DFT results

r2SCAN+D3 run on WOCl₄ (tungsten(VI) oxytetrachloride) (space group I4, No. 79) (remark: D3 may have made this false) finished: average volume per atom = 23.5 Å³/atom; vs observed: volume = 23.94 Å³/atom (diffraction)
r2SCAN+D3 run on alpha-tungsten monocarbide finished: average volume per atom = 10.3 Å³/atom; vs observed: volume = 10.38 Å³/atom (300 K, diffraction)